When Li<sub>3</sub>Sc(BO<sub>3</sub>)<sub>2</sub> in P312, #149 is calculated with r2SCAN meta-GGA, the calculated bandgap is 5.46 eV.

We ran HSE06 hybrid DFT on CAs<sub>2</sub>O<sub>5</sub> in P2<sub>1</sub>3, #198 and found that its calculated bandgap is 5.57 eV.

We ran HSE06 hybrid DFT on Ba2SrWO6 in P21/c and found that its calculated bandgap is 4.41 eV.

We ran HSE06 hybrid DFT on Bi<sub>2</sub>ZnO<sub>4</sub> in I222, #23 and found that its calculated bandgap is 3.36 eV.

We ran r2SCAN meta-GGA on SrGa<sub>6</sub> in P4/mmm, #123 and found that its calculated bandgap is 0.00 eV.

When Cs<sub>2</sub>Ge<sub>3</sub>O<sub>7</sub> in P-42<sub>1</sub>m, #113 is calculated with HSE06 hybrid DFT, the calculated bandgap is 4.47 eV.

We ran r2SCAN meta-GGA on Pr2O2Se in P-3m1 (remark: 4f levels left out) and found that its calculated bandgap is 2.52 eV.

We ran HSE06 hybrid DFT on SrBi<sub>2</sub>O<sub>4</sub> in C2/m, #12 and found that its calculated bandgap is 3.73 eV.

We ran HSE06 hybrid DFT on zinc perrhenate in P-3m1, #164 and found that its calculated bandgap is 5.67 eV.

When Na4BiH in Cmc21 is calculated with HSE06 hybrid DFT, the calculated bandgap is 1.19 eV.

We ran HSE06 hybrid DFT on LiAs<sub>3</sub>O<sub>4</sub>Cl<sub>2</sub> in Cc, #9 and found that its calculated bandgap is 4.22 eV.

When lutetium disilicate in Fd-3m, #227 is calculated with HSE06 hybrid DFT, the calculated bandgap is 7.00 eV. Experiment gives Lu2Si2O7 (C2/m) an optical gap of 7.15 eV (10 K, exciton peak in synchrotron VUV luminescence excitation).

When CsRbBr<sub>6</sub> in P2<sub>1</sub>, #4 is calculated with HSE06 hybrid DFT, the calculated bandgap is 2.89 eV.

When La4Th in R-3m is calculated with r2SCAN meta-GGA, the calculated bandgap is 0.00 eV.

When Zr<sub>7</sub>Zn in Cmm2, #35 is calculated with DFT (PBEsol), the calculated bandgap is 0.00 eV.

We ran r2SCAN+D4 on Th(CN<sub>2</sub>)<sub>2</sub> in I4/mmm, #139 and found that its calculated bandgap is 3.10 eV.

We ran HSE06 hybrid DFT on Li4Cd3ZnP4 in Pmn21 and found that its calculated bandgap is 1.30 eV.

We ran HSE06 hybrid DFT on NaAsS<sub>2</sub> in Cc, #9 and found that its calculated bandgap is 2.19 eV. Experimentally, NaAsS2 (P21/c) has a band gap of 2.23 eV.

We ran an optimally tuned hybrid with spin-orbit coupling on BiI<sub>2</sub>Cl in C2/m, #12 and found that its calculated bandgap is 2.19 eV.

When V<sub>5</sub>S<sub>4</sub> in I4/m, #87 is calculated with r2SCAN meta-GGA, the calculated bandgap is 0.00 eV.

We ran r2SCAN+rVV10 on Mg<sub>4</sub>Hg<sub>3</sub>F<sub>12</sub> in R3, #146 and found that its calculated bandgap is 3.19 eV.

When La<sub>3</sub>Th in P6<sub>3</sub>/mmc, #194 is calculated with r2SCAN+rVV10, the calculated bandgap is 0.00 eV.

We ran DD-r2SCANH with spin-orbit coupling on Na<sub>2</sub>Li<sub>3</sub>AuO<sub>4</sub> in C2/m, #12 and found that its calculated bandgap is 5.28 eV.

When tellurium(II) chloride in Pnn2, #34 is calculated with HSE06 hybrid DFT, the calculated bandgap is 1.39 eV.